Simulation summary

Compound, Space group, System, Method, Remark, Volume [Å³/atom], experiment
CuAl, Pm-3m, +0.8% biaxial strain in the (001) plane, PBEsol, "doubtful: the k-mesh, or the interpolation on it, may be too coarse", 13, unstrained CuAl (C2/m): volume = 14.03 Å³/atom (diffraction)
V₃W₅, Im3̄m, (110)-plane biaxial strain: -1.5%, HSE06, -, 15, -
BeZnSi₂P₄, I4̄, -, HSE06, -, 18, -
LaYCu2Ge2, P-3m1, -, vdW-DF2, -, 22, -
BaO, P63/m, -, r²SCAN, -, 32, -
alpha-NaFeO2-type SrHfN₂, R3̄m, -, r²SCAN, -, 14, -
CdGa2Se2Te2, C2, -, LDA, -, 27, -
TiV₄W, F4̄3m, -, optB88-vdW, -, 14, -
Ca₃NF₃, P2₁/m, -, PBEsol, -, 15, -
Ag₃Cu, I4/mmm, -, PBEsol, -, 15, -
NbAuAl, P6̄m2, -, r²SCAN, -, 17, -
BaCaBi₂O₄I₂, Amm2, -, PBEsol, -, 23, -
Be₂CdSSe₂, Cmc2₁, -, PBE0, -, 19, -
La₂W₄Pb₂SiGeC₂, I4mm, -, MACE-MPA-0 (machine-learned potential), -, 19, -
Mg₂CdHgZn₂Te₆, P2, (001)-plane biaxial strain: +1.2%, PBEsol, -, 29, -
InAlB₂P₄, Pm, -, LDA, -, 16, -